At the DFT (PBE) level, InSb-I (-2% isotropic strain within the (111) plane) (remark: without LO-TO splitting) shows a maximum zone-center phonon frequency (no LO-TO splitting) of 171 cm-1. When unstrained InSb (zinc blende, F-43m) is measured, the highest zone-centre phonon is 180 cm⁻¹ (Raman spectroscopy).

According to MACE-MPA-0 (machine-learned potential), LaSm (R$\bar{3}$m) has a lowest optical-branch frequency at the BZ center (negative for an imaginary mode) of 45.43 cm-1.

According to DFT (PBEsol), CuAu-ordered GaAlAs2 (P-4m2) (+2% biaxial strain in the (001) plane, other dimensions held) has a ΔE vs. the undeformed cell of 8.775 meV/atom and a direction-averaged in-plane stress σ$_{ip}$ (positive for tension) of 2.969 GPa.

At the SevenNet-l3i5 (machine-learned potential) level, V$_{2}$CrN$_{3}$ (Immm) shows a formation enthalpy of -0.85 eV/atom.

According to DFT (PBEsol), Ir3Rh (C2/m) has a calculated band gap of 0.00 eV.

At the DFT (PBE) level, Pb2AlTaO6 (Fm-3m) shows a calculated band gap of 2.74 eV.

At the DFT (PBE) level, RhCuAl$_{2}$ (P4/mmm) shows a lowest optical-branch frequency at the BZ center (negative for an imaginary mode) of 125.8 cm-1.

At the DFT (PBEsol) level, SiO2 (Pna21) (+1.6% uniaxial strain along [001]) shows a lowest optical-branch frequency at the BZ center (negative for an imaginary mode) of 85.55 cm-1.

According to PET-OMat-S (machine-learned potential), WC (Cmcm) has an average volume per atom of 11.7 A^3/atom. Measurements on WC (P-6m2) find a volume of 10.38 Å³/atom (diffraction).

According to DFT (PBE), CoRh (P4/mmm) has an average volume per atom of 12.6 A^3/atom.

According to DFT-LDA, SrMg$_{2}$Bi$_{2}$ (P$\bar{3}$m1) (uniaxial strain ε = -1.2% along [11$\bar{2}$0]) has a ΔE vs. the undeformed cell of 0.886 meV/atom and a longitudinal stress in uniaxial tension (+) or compression (−) of -0.778 GPa.

According to DFT (r2SCAN), NaLaSn$_{2}$O$_{6}$ (Fm$\bar{3}$m) (pressure: 5 GPa) (remark: doubtful) has a hole effective mass (harmonic mean over directions) of 1.177 m_0.

According to DFT (PBEsol), Ni$_{3}$Cd$_{3}$AlAs (Pmm2) has an average volume per atom of 15.3 A^3/atom.

At the DFT (PBEsol) level, KI (Pm$\bar{3}$m) (remark: without LO-TO splitting) shows a maximum zone-center phonon frequency (no LO-TO splitting) of 75 cm-1. Experimentally, KI (Fm-3m) has a highest zone-centre phonon of 101 cm⁻¹ (film, far-infrared transmission).

At the DFT (PBEsol) level, HfTi$_{2}$NiSi$_{4}$ (Pm) shows a near-Fermi-level density of states (DOS, window half-width ≈ 0.2 eV) of 0.579 states/eV per atom.

According to MACE-MPA-0 (machine-learned potential), TaZr$_{2}$TiO$_{8}$ (C2/m) has a G$_{VRH}$ of 86.05 GPa and a Hill-averaged Young's modulus of 225.6 GPa.

At the MS2 level, marcasite FeTe$_{2}$ (Pnnm) (remark: doubtful: it includes the strain energy of another functional's geometry) shows a formation enthalpy of -0.35 eV/atom. In experiments on it, the formation enthalpy is -17.2 kcal/mol (298 K).

At the DFT (PBEsol) level, Na$_{6}$SbBi (P$\bar{6}$m2) shows a C$_{44}$ of 8.04 GPa, a ν (Hill average) of 0.242, a polycrystalline P-wave velocity of 3.266 km/s, a polycrystalline shear wave velocity of 1.906 km/s and a Θ$_{D}$ (elastic) of 203.5 K.

At the PET-OMat-S (machine-learned potential) level, PdSn$_{4}$ (Ccce) shows an average volume per atom of 24.9 A^3/atom. When PdSn4 (Ccce) is measured, the volume is 23.55 Å³/atom (diffraction).

At the PET-OMat-S (machine-learned potential) level, Cd5Hg3S4Se4 (R3m) shows a C$_{44}$ of 13.76 GPa, a ν (Hill average) of 0.347, a polycrystalline P-wave velocity of 3.394 km/s, a polycrystalline shear wave velocity of 1.641 km/s and a Θ$_{D}$ (elastic) of 180.2 K.

At the MS2 level, CoIrGeSi (Pmm2) shows a magnetization M of 0.19 μB/atom.

According to GFN1-xTB (tight binding), Ge$_{11}$Sn (P3m1) (remark: without LO-TO splitting) has a maximum zone-center phonon frequency (no LO-TO splitting) of 242 cm-1.

According to PET-OMAD-S (machine-learned potential), NbN (P6$_{3}$mc) has a formation enthalpy of -0.88 eV/atom. Measurements on NbN (phase not stated) find a formation enthalpy of -59 kcal/mol (298 K).

At the hybrid DFT (HSE06) level, SnSi$_{2}$O$_{6}$ (C222) shows a calculated band gap of 5.16 eV.

At the DFT (PBEsol) level, In$_{2}$CTe (R3m) (+2% isotropic strain within the (0001) plane) shows an average volume per atom of 24.9 A^3/atom.

According to DFT (PBEsol), Si$_{3}$GeO$_{8}$ (P2) has a mean distance d$_{avg}$ of the 6 nearest atoms from the Si site of 1.792 Å.

At the HSE03 level, an isolated sheet of GeTe (biaxial strain ε$_{∥}$ = -1%) shows an IP of 3.96 eV.

At the SevenNet-l3i5 (machine-learned potential) level, TlAlSSe (R3m) shows an average volume per atom of 22.8 A^3/atom.

According to DFT-LDA, ZrMoPBr (Pmm2) (remark: doubtful: it includes the strain energy of another functional's geometry) has a formation enthalpy of -0.73 eV/atom.

According to SevenNet-l3i5 (machine-learned potential), AgCu$_{3}$O$_{2}$ (R$\bar{3}$m) (remark: doubtful: it relaxed to a cell whose proportions differ from the given one's by over 8%) has a formation enthalpy of -0.37 eV/atom.

At the DFT (PBEsol) level, PbSiGe$_{2}$ (R3m) shows a near-Fermi-level density of states (DOS, window half-width ≈ 0.2 eV) of 0.161 states/eV per atom and a ⟨v$_{F}$⟩ of 6.126 10⁵ m/s.

According to PET-OMat-S (machine-learned potential), In$_{3}$Ga$_{3}$NAs$_{5}$ (Pm) (uniaxial strain ε = -1.6% along [001]) has a ΔE vs. the undeformed cell of 2.056 meV/atom and a longitudinal stress in uniaxial tension (+) or compression (−) of -1.720 GPa.